Simulation summary

Task: estimate the optPBE-vdW result for ordered In0.5Ga1.5S2Te in No. 8.
Answer: energy of mixing from Ga2S2Te and In2S2Te in the I41md structure 0.928 meV/atom

Q: What does GGA-PBEsol give for BeCuAgSiS4 in No. 82?
A: The bulk modulus is 87 GPa.

Q: What does GGA-PBEsol give for corundum-type V2O3 in No. 167 (-2.4% biaxial strain in the (10-10) plane) (remark: doubtful)?
A: The volume is 9 Å³ per atom.
As measured, unstrained V2O3 (R-3c) has a volume of 9.86 Å³/atom (diffraction).

Q: What does vdW-DF-cx give for IrSnSe4 in No. 12 (+0.8% biaxial strain in the (100) plane)?
A: The density of states within about 0.2 eV of the Fermi level is 0.630 states/eV per atom, the energy relative to the unstrained cell is 1.250 meV/atom and the mean in-plane stress, positive in tension is 1.085 GPa.

Task: estimate the MS1 result for Zr4SeS in C2/m (remark: doubtful: it includes the strain energy of another functional's geometry).
Answer: energy of formation -1.0 eV per atom

Task: estimate the HISS result for ZnIn3AsS4 in No. 1.
Answer: calculated smallest direct gap 2.658 eV, hole mass (harmonic mean over directions) 0.491 m_e, shear modulus (Hill average) 21.45 GPa, Young's modulus (Hill average) 53.10 GPa, Poisson's ratio (Hill average) 0.238 and longitudinal speed of sound in a polycrystal 3.753 km/s

Q: What does r²SCAN give for InTaO4 in Cmmm (remark: without LO-TO splitting)?
A: The top optical phonon is 812 cm⁻¹.
As measured, InTaO4 (P2/c) has a highest zone-centre phonon of 829 cm⁻¹ (powder, Raman scattering).

Q: What does GGA-PBEsol give for In7P5As2 in No. 160?
A: The energy of formation is -0.2 eV per atom.

Q: What does HSE12s give for MoCo in No. 123 (on the lattice of MoIr)?
A: The density of states within about 0.2 eV of the Fermi level is 0.481 states/eV per atom, the spin polarisation near the Fermi level is 11.77 % and the largest spin moment on one atom is 2.111 μB.

Q: What does GGA-PBEsol give for Ba2MgSb2 in Cmc21?
A: The bulk modulus is 32 GPa.

Task: estimate the r2SCAN+D3(BJ)-ATM result for Ga5N2As3 in No. 160.
Answer: volume 18 Å³ per atom

Q: What does r2SCAN+rVV10 give for rhombohedral As2Te3 (-1.6% biaxial strain in the (0001) plane)?
A: The energy relative to the unstrained cell is 4.514 meV/atom and the mean in-plane stress, positive in tension is -1.610 GPa.

Q: What does LDA give for CrRh2Sn in No. 139?
A: The calculated band gap is 0.0 eV.

Task: estimate the r²SCAN result for Sr2Mn2OSe2F2 in No. 139 (at 12 GPa) (remark: doubtful: two programs disagree under PBEsol).
Answer: lattice constant c 16.92 Å

Task: estimate the SevenNet-0 (machine-learned potential) result for V3Mn6AlGa2 in No. 71.
Answer: transverse speed of sound in a polycrystal 2.252 km/s and elastic Debye temperature 328.4 K

Task: estimate the BLYP result for wurtzite-derived Mg2PN3 (+0.5% uniaxial strain along [001]).
Answer: volume 11 Å³ per atom
Measurements on unstrained Mg2PN3 (Cmc21) find a volume of 10.87 Å³/atom (diffraction).

Task: estimate the r²SCAN result for Na2AgAsSe4 in I-4.
Answer: volume 27 Å³ per atom

Q: What does r²SCAN give for In5N3P2 in No. 166?
A: The volume is 16 Å³ per atom.

Q: What does WC give for Y3LuB4 in No. 8 (remark: doubtful: it includes the strain energy of another functional's geometry)?
A: The energy of formation is -0.4 eV per atom.

Task: estimate the HSE result for PdAgN2 in No. 194.
Answer: volume 12 Å³ per atom

Q: What does TM give for Zr4CN3 in No. 221?
A: The energy of formation is -1.7 eV per atom.

Task: estimate the GGA-PBEsol result for Zr2CuAl2 in No. 127.
Answer: volume 18 Å³ per atom

Q: What does OFR2 give for CaRh2TlGe in No. 107 (at 5 GPa)?
A: The volume is 19 Å³ per atom.

Q: What does rVV10 give for Zr2PbGeS6Se2 in No. 8 (at 3 GPa) (remark: without LO-TO splitting)?
A: The top optical phonon is 494 cm⁻¹.

Task: estimate the PET-OMat-S (machine-learned potential) result for InBiO4 in C2/c.
Answer: shear modulus (Hill average) 45.49 GPa, Young's modulus (Hill average) 120.6 GPa, Poisson's ratio (Hill average) 0.325, longitudinal speed of sound in a polycrystal 4.651 km/s, transverse speed of sound in a polycrystal 2.367 km/s and elastic Debye temperature 334.0 K

Q: What does SevenNet-0 (machine-learned potential) give for ordered AgGaS0.5Se1.5 in No. 5 (+1.6% biaxial strain in the (001) plane)?
A: The energy relative to the unstrained cell is 2.334 meV/atom and the mean in-plane stress, positive in tension is 0.950 GPa.

Q: What does rev-vdW-DF2 give for linzhiite (FeSi2) (-2.4% biaxial strain in the (001) plane) (remark: without LO-TO splitting)?
A: The top optical phonon is 542 cm⁻¹.

Q: What does r2SCAN+D4 give for InBiOTe in Cmme (at 1.5 GPa)?
A: The density of states within about 0.2 eV of the Fermi level is 0.408 states/eV per atom.

Q: What does GGA-PBEsol give for Ba2ZrS2Te2 in No. 139?
A: The elastic constant C44 is 12.17 GPa, the Poisson's ratio (Hill average) is 0.292, the longitudinal speed of sound in a polycrystal is 3.933 km/s, the transverse speed of sound in a polycrystal is 2.132 km/s and the elastic Debye temperature is 226.7 K.

Task: estimate the GGA-PBEsol result for TiFeCoSi in No. 216 (+1.5% biaxial strain in the (001) plane).
Answer: net moment 0.2 μB per atom
In the lab, unstrained TiFeCoSi (F-43m) shows a saturation moment per atom of 0.3108 μB (magnetometry).

Task: estimate the PBEsol+D3(BJ)-ATM result for Mg2Sc2N2SO in No. 139 (remark: doubtful).
Answer: static permittivity 155

Q: What does r²SCAN give for Rb2TiCl6 in No. 164?
A: The lowest optical phonon at the zone centre (negative if imaginary) is 50.39 cm⁻¹, the mean electronic relative permittivity is 3.213, the long-wavelength refractive index (mean over directions) is 1.792 and the birefringence (extraordinary less ordinary index) is -0.013.